First-principles data

With GGA-PBE, we obtain for trigonal tin silicide (SnSi5) (space group P3m1) a bulk modulus of 74 GPa. Calculations on wurtzite GaBi (space group P63mc) (at 2 GPa) with WC yield a density of states within about 0.2 eV of the Fermi energy of 0.057 states/eV per atom. With GGA-PBE, we obtain for nickeline (NiAs) (space group P63/mmc) (starting from the P63/mmc structure) a lattice parameter a of 3.648 Å, a c of 5.050 Å, a theoretical density of 7.626 g/cm3, an average nearest-neighbor distance of 2.455 Å and a minimum distance from Ni to any other atom of 2.455 Å. Experimentally, it has a = 3.618, c = 5.034 Å (niccolite, 298 K, X-ray diffraction) and a density of 7.8 g/cm³ (niccolite, specific gravity). Calculations on orthorhombic CuGaZn intermetallic (space group Pmmm) with LDA yield a ΔE_f of 0.00 eV per atom. With MACE-MPA-0 (machine-learned potential), we obtain for orthorhombic Pt3Fe2Ni intermetallic (space group Pmm2) a G_Hill of 78.26 GPa and an E_Hill of 209.3 GPa. With GGA-PBE, we obtain for MoPt (space group P-6m2) an average volume per atom of 15.5 Å³ per atom. With PET-OMAD-S+D3(BJ) (machine-learned potential), we obtain for LiScS2 (space group R-3m) (-2% biaxial strain in the (0001) plane) a lowest optical phonon frequency at Γ (imaginary shown as negative) of 220.6 1/cm. Calculations on NaBiTi2O6 (space group P4mm) with r²SCAN yield an average volume per atom of 12.6 Å³ per atom. Calculations on trigonal cadmium mercury zinc sulfide (Cd2HgZnS4) (space group P3m1) with GGA-PBEsol yield an electron effective mass of 0.09 m_0. Calculations on trigonal Sn4VS9Se (space group P3m1) with r²SCAN yield a density of states within about 0.4 eV of the Fermi energy of 0.161 states/eV per atom, a spin polarization near the Fermi level of 79.92 % and a highest spin magnetic moment among all atomic sites of 1.422 Bohr magnetons. Calculations on hexagonal ordered WSe0.5Te1.5 (space group P-6m2) with LDA yield a G_Hill of 43.87 GPa, an E_Hill of 104.8 GPa, an elastic stiffness c11 of 170.2 GPa, an elastic stiffness c12 of 32.94 GPa and an elastic stiffness c13 of 19.49 GPa. Calculations on MgCrO3 (space group Pm-3m) with CHGNet 0.3.0 (machine-learned potential) yield an average volume per atom of 10.7 Å³ per atom. Calculations on orthorhombic strontium calcium titanium oxide (SrCaTi2O6) (space group Cmcm) with GGA-PBE yield an average volume per atom of 11.9 Å³ per atom. Calculations on rhombohedral AlLaO3 (space group R-3c) (+2.25% strain applied along the [11-20] axis) with GGA-PBEsol (remark: without LO-TO splitting) yield a highest phonon wavenumber at q = 0 (without LO–TO splitting) of 736 1/cm. Calculations on hexagonal ZrSiC2 (space group P63mc) with PET-OMat-S+D3(BJ) (machine-learned potential) yield a ΔE_f of -0.01 eV per atom. Calculations on TiO2(B) (space group C2/m) with GGA-PBE yield a calculated minimum direct band gap of 2.877 eV. Experiment gives TiO2 (anatase, I41/amd) a smallest direct gap of 3.5 eV. Calculations on Zr3N2O3 (space group Cmc21) with r²SCAN yield a ΔE_f of -2.90 eV per atom. With GGA-PBE, we obtain for Au2ZnGeS4 (space group I-42m) a calculated VBM–CBM gap of 0.00 eV. With MACE-MPA-0 (machine-learned potential), we obtain for ZrSiO4 (space group Cmmm) (remark: without LO-TO splitting) a highest phonon wavenumber at q = 0 (without LO–TO splitting) of 804 1/cm. Measurements on ZrSiO4 (zircon, tetragonal, I41/amd) find a highest zone-centre phonon of 1008 cm⁻¹ (Raman spectroscopy). With WC, we obtain for Ge4SSe3 (space group Pm) (-1% biaxial strain in the (001) plane) a calculated minimum direct band gap of 0.759 eV. With GGA-PBE, we obtain for trigonal magnesium tin arsenide (MgSnAs2) (space group P3m1) a bulk modulus of 43 GPa. Calculations on Ru2GeSi (space group P4/mmm) with GGA-PBEsol yield a calculated VBM–CBM gap of 0.00 eV. Experimentally, RuSi0.5Ge0.5 (alloy, P213) has a band gap of 0.2 eV (electrical transport). With GGA-PBEsol, we obtain for cubic TaCo intermetallic (space group Pm-3m) (remark: not the ground state) an average band velocity magnitude at E_F of 2.585 10⁵ m/s and a highest spin magnetic moment among all atomic sites of 1.149 Bohr magnetons. Calculations on monoclinic osmium iridium selenide (OsIrSe4) (space group P2/m) with GGA-PBE yield a calculated VBM–CBM gap of 0.00 eV.